DFT results

InNbS3, 2D sheet, both in-plane lattice constants changed by +1.5%
functional: r2SCAN
remark: doubtful
E_vac − E_F: 4.20 eV

B8CrFe [C2/m]
functional: PBE
ΔE_f: -0.23 eV atom⁻¹

TlGaSe2, sheet
functional: r2SCAN+D3(BJ)
remark: doubtful
electron affinity (EA): 4.18 eV

GeMgO6Ti2 [R3], +3% biaxial strain in (11-20), no Poisson relaxation
functional: SevenNet-0+D3(BJ) (machine-learned potential)
strain energy: 9.175 meV atom⁻¹
average in-plane stress (tensile positive): 6.350 GPa

silicon(IV) oxide [I-4], ε_biax = +0.75% in the (110) plane
functional: PBE
volume per atom: 16.8 Å³/atom
expt.: unstrained SiO2 (P3221): volume 12.56 Å³/atom (diffraction)

HgBr [I4/mmm], +1.6% uniaxial strain along [100]
functional: r2SCAN
directional harmonic mean hole mass ⟨1/m_h*⟩⁻¹: 0.719 m₀

O4VW [Cmmm], ε_biax = +1% in the (001) plane
functional: r2SCAN+rVV10
calculated E_gap: 0.00 eV

trizinc tellurate [R3]
functional: MACE-MPA-0 (machine-learned potential)
Voigt–Reuss–Hill shear modulus: 38.47 GPa
Hill Young's modulus E_H: 105.9 GPa
C11: 246.7 GPa
C12: 141.3 GPa
C13: 86.38 GPa
C33: 196.1 GPa

B3N2P [Imm2], [001]–[100] shear strain: +1.5%
functional: PBE
average nearest-neighbor distance ⟨d_NN⟩: 1.647 Å
smallest first-neighbour distance of boron: 1.600 Å
longest B–neighbour distance in the first coordination sphere: 1.685 Å

S2SnZn, 2D sheet
functional: SCAN
remark: doubtful
electron affinity (EA): 4.28 eV

O5TaV [Cmmm]
functional: PBEsol
volume per atom: 17.1 Å³/atom
expt.: O5TaV (Pnma): volume 16.19 Å³/atom (diffraction)

AlAs5In4 [I-4]
functional: LDA
remark: doubtful: it includes the strain energy of another functional's geometry
ΔE_f: -0.23 eV atom⁻¹

GeO2Sn, 2D sheet
functional: HSE06@PBE
calculated minimum direct band gap: 3.848 eV

CdCu3SnSiO8 [R3m], -2% biaxial strain in the (0001) plane
functional: PBEsol
largest local spin magnetic moment μ_spin: 0.598 μB
strain energy: 5.060 meV atom⁻¹
average in-plane stress (tensile positive): -3.673 GPa

O6PbSrTi2 [P4/mmm], pressure: 10 GPa
functional: PBE
remark: doubtful
average electron effective mass: 0.61 m₀

33R-carborundum, uniaxial strain ∥ [0001]: +1.6%, transverse dimensions constant
functional: r2SCAN
directional harmonic mean hole mass ⟨1/m_h*⟩⁻¹: 0.673 m₀
strain energy: 4.631 meV atom⁻¹
uniaxial stress σ (positive in tension): 8.858 GPa
expt.: unstrained SiC (α, P63mc): hole mass 1 m_e (weighted average)

Ca2FSb [P4/mmm]
functional: RPBE
θ_D from the mean sound velocity: 326.5 K

Se4SiSn [P-3m1]
functional: PBE
remark: doubtful
ΔE_f: 0.29 eV atom⁻¹

magnesium hafnate [P4mm]
functional: TASK
calculated minimum direct band gap: 4.805 eV

NbO10Sb2Ta [Pm]
functional: r2SCAN
directional harmonic mean hole mass ⟨1/m_h*⟩⁻¹: 1.764 m₀

AsCuK2 [Cmcm], pressure: 1.5 GPa
functional: PBEsol
directional harmonic mean hole mass ⟨1/m_h*⟩⁻¹: 2.068 m₀

Cu3In3Sn2 [P4mm]
functional: PBE
DOS within ~0.2 eV of E_F: 0.428 states/eV per atom

half-Heusler BiCuMg [F-43m]
functional: revPBE
calculated E_gap: 0.00 eV

manganic oxide [Cmcm]
functional: PBE
total magnetic moment per atom: 1.53 μB/atom

S7SeZn8 [P3m1], ε_biax = -1.5% in the (0001) plane
functional: PBE
volume per atom: 20.1 Å³/atom

Ba2O6TiZr [P4/mmm], [100] axis strained uniaxially by -1%
functional: r2SCAN
cell length c: 4.134 Å
ρ_calc: 6.173 g/cc
average nearest-neighbor distance ⟨d_NN⟩: 2.177 Å
smallest first-neighbour distance of titanium: 1.970 Å
longest Ti–neighbour distance in the first coordination sphere: 2.067 Å
avg. transverse strain ε_T: 0.244 %

In2N5Sc2Y [Immm]
functional: PBE
directional harmonic mean hole mass ⟨1/m_h*⟩⁻¹: 0.427 m₀

As3B2Sb [P-6m2]
functional: PBE+D3(BJ)
DOS within ~0.4 eV of E_F: 0.177 states/eV per atom

Cd2SSe [R3m], +1.5% biaxial strain in (0001), no Poisson relaxation
functional: PBE
average nearest-neighbor distance ⟨d_NN⟩: 2.629 Å
smallest first-neighbour distance of cadmium: 2.586 Å
longest Cd–neighbour distance in the first coordination sphere: 2.703 Å

CuAu-ordered GaInP2 [P-4m2]
functional: MACE-MPA-0 (machine-learned potential)
Voigt–Reuss–Hill shear modulus: 36.22 GPa
Hill Young's modulus E_H: 93.49 GPa
C11: 126.9 GPa
C12: 38.46 GPa
C13: 57.80 GPa
C33: 108.5 GPa

O5SnW [Cc]
functional: PBEsol
ΔE_f: -1.87 eV atom⁻¹

PtSi2Ti [Pm], [100] axis strained uniaxially by +1%
functional: PBE
calculated E_gap: 0.00 eV